{"formula": "Zn6S2Se3Te", "sg": "P3m1", "xc": "PBE0+D3(BJ)", "computed band gap Eg [eV]": 2.13}
{"formula": "ZrSSe", "sg": "P-6m2", "xc": "optB88-vdW", "computed band gap Eg [eV]": 0.00, "experiment": "ZrSSe (P-3m1): band gap = 1.46 eV (single crystal, n-type, approximate)"}
{"formula": "Mg2Zn3O5", "sg": "Imm2", "xc": "HSE06@PBE", "computed band gap Eg [eV]": 3.21, "experiment": "Zn0.6Mg0.4O (alloy, wurtzite, P63mc): optical gap = 4.35 eV (film, 298 K, direct-gap plot, excitonic edge, barrier layer, optical transmittance)"}
{"formula": "2H-tungsten(IV) selenide", "case": "pressure: 1.5 GPa", "xc": "GW (G0W0 from LDA)", "remark": "doubtful", "computed band gap Eg [eV]": 0.64, "experiment": "WSe2 (layer-type, P63/mmc) at ambient pressure: band gap = 1.2 eV"}
{"formula": "Sr2NbGaO6", "sg": "Fm-3m", "xc": "r2SCAN", "computed band gap Eg [eV]": 3.72, "experiment": "Sr2NbGaO6 (I4/m): band gap = 3.8 eV (powder, diffuse reflectance)"}
{"formula": "B7N6P", "sg": "I-4m2", "xc": "LDA", "computed band gap Eg [eV]": 0.00}
{"formula": "LiCaAlP2", "sg": "Pmmm", "case": "-2.25% equibiaxial strain in (001)", "xc": "PBEsol+D3", "computed band gap Eg [eV]": 0.00}
{"formula": "Ge5Si7", "sg": "Cm", "case": "+1% biaxial strain in the (001) plane", "xc": "GFN1-xTB (tight binding)", "computed band gap Eg [eV]": 0.26}
{"formula": "PtSnSe", "sg": "P213", "xc": "PBE", "computed band gap Eg [eV]": 0.37}
{"formula": "W4SSe7", "sg": "P3m1", "xc": "PBE0@PBE", "computed band gap Eg [eV]": 1.80}
{"formula": "GaBAs2", "sg": "R3m", "case": "+3% equibiaxial strain in (0001)", "xc": "PBE", "remark": "doubtful: the gap is so narrow that the bands may be crossed or inverted", "computed band gap Eg [eV]": 0.09}
{"formula": "Bi2S3", "case": "sheet, +6% uniaxial strain along a shortest lattice vector, other dimensions held", "xc": "GLLB-SC", "computed band gap Eg [eV]": 1.73}
{"formula": "ordered AgCl0.5Br0.5", "sg": "R-3m", "case": "+3% equibiaxial strain in (0001)", "xc": "PBE", "computed band gap Eg [eV]": 0.73}
{"formula": "SnPtCo2O4", "sg": "C2/m", "case": "+1.6% equibiaxial strain in (001)", "xc": "PBEsol", "computed band gap Eg [eV]": 0.00}
{"formula": "ScBiAl2O6", "sg": "R3", "case": "in the unit cell of ScBiFe2O6", "xc": "r2SCAN+rVV10", "computed band gap Eg [eV]": 3.76}
{"formula": "tetragonal magnesium difluoride", "case": "pressure: 7.5 GPa", "xc": "GW (G0W0 from PBE)", "computed band gap Eg [eV]": 11.93, "experiment": "MgF2 (P42/mnm) at ambient pressure: band gap = 12.4 eV (reflectance)"}